DFT results

Q: What does hybrid DFT (HSE06) give for the tin zirconium fluoride Sn₂ZrF₈ (space group C2/m) (-2.4% biaxial strain in the (001) plane)?
A: The theoretical VBM–CBM gap is 4.83 eV.

Q: What does DFT (r2SCAN) give for the Ti-Pt-Al compound TiPt₄Al (space group Cmmm) (+2% biaxial strain in the (001) plane)?
A: The theoretical VBM–CBM gap is 0.00 eV.

Q: What does optB88-vdW give for L12 Rh₃V (+2.4% uniaxial strain along [001], other dimensions held)?
A: The theoretical VBM–CBM gap is 0.00 eV.

Q: What does LC-ωPBE give for the silver scandium oxide AgScO₂ (space group P6₃/mmc)?
A: The theoretical VBM–CBM gap is 9.07 eV.
As measured, AgScO2 (R-3m) has an optical gap of 3.8 eV (powder, diffuse reflectance).

Task: estimate the HSE06+D3(BJ) result for oxygen (space group P4₂/mnm).
Answer: theoretical VBM–CBM gap 4.22 eV

Task: estimate the optB88-vdW result for the Rh-Co compound Rh₃Co₂ (space group I4/mmm).
Answer: theoretical VBM–CBM gap 0.00 eV

Task: estimate the HISS+SOC result for caesium lead bromide (space group Cmcm) (+3.6% biaxial strain in the (010) plane, other dimensions held).
Answer: theoretical VBM–CBM gap 2.95 eV

Task: estimate the B3PW91 result for MgCdSSe (space group Cm).
Answer: theoretical VBM–CBM gap 2.98 eV

Q: What does AM05 give for β-PtO2 (space group Pnnm) (-3% uniaxial strain along [001])?
A: The theoretical VBM–CBM gap is 0.63 eV.
Experiment gives PtO2 (P-3m1) a band gap of 1.8 eV (nanostructure, quoted from Jin et al.).

Task: estimate the CAM-B3LYP result for Sc4La3BiO12 (space group P1) (-1% biaxial strain in the (001) plane).
Answer: theoretical VBM–CBM gap 7.58 eV

Q: What does hybrid DFT (HSE06) give for AlZn3 (space group R-3m) (+1.5% biaxial strain in the (0001) plane)?
A: The theoretical VBM–CBM gap is 0.00 eV.

Task: estimate the N12-SX result for Na4RaP2 (space group R-3m) (-2% uniaxial strain along [1-100]).
Answer: theoretical VBM–CBM gap 1.40 eV

Task: estimate the hybrid DFT (HSE06) result for germanium(II) sulfide (space group P3m1) (+2% biaxial strain in the (0001) plane).
Answer: theoretical VBM–CBM gap 1.00 eV
In the lab, unstrained GeS (Pnma) shows a band gap of 1.65 eV.

Task: estimate the hybrid DFT (HSE06) result for β-cristobalite silicon(IV) oxide (space group I-42d) (+2.4% shear strain between [110] and [001]).
Answer: theoretical VBM–CBM gap 7.68 eV
As measured, unstrained SiO2 (amorphous) has a band gap of 8.9 eV (approximate).

Task: estimate the DFT (LDA) result for the tin carbide Sn₇C (space group Amm2).
Answer: theoretical VBM–CBM gap 0.00 eV

Q: What does vdW-DF-cx give for CaMgVI6 (space group P312) (+2% biaxial strain in the (0001) plane)?
A: The theoretical VBM–CBM gap is 1.28 eV.